First-principles data

GGA-PBEsol gives As1 B4 P3 [Cm] a mean atomic volume of 12 Å3/atom.
DFT-LDA gives Y₄Au₃Li intermetallic [P4/mmm] (-2.4% biaxial strain in the (001) plane) a calculated band-gap energy of 0.0 eV.
r2SCAN+SOC predicts that Ag2 Cu1 Si1 Te4 [I4̄2m] has a mean atomic volume of 29 Å3/atom.
PBEsol+DMFT gives TiNiAl₂ intermetallic [P4/mmm] a long-time d-shell moment in the paramagnet (maximum over sites) of 0.247 μB, a maximum instantaneous local moment of a d shell of 1.656 μB and a m*/m_band of 1.250.
r²SCAN predicts that Sn4SSe2Te [P4/mmm] has a mean atomic volume of 28 Å3/atom.
M11-L predicts that Bi1 Ca3 H3 P2 Zn3 [R3] has a harmonic mean of the directional hole effective masses of 0.517 m_0.
GGA-PBEsol gives cubic perovskite BaSnO₃ a mean atomic volume of 14 Å3/atom. Measurements on BaSnO3 (Pm-3m) find a volume of 13.87 Å³/atom (diffraction).
TM predicts that C1 Mo3 N3 Zr1 [Amm2] (on the lattice of ZrNb3CN3) has a density of states within about 0.2 eV of the Fermi energy of 0.617 states/eV per atom.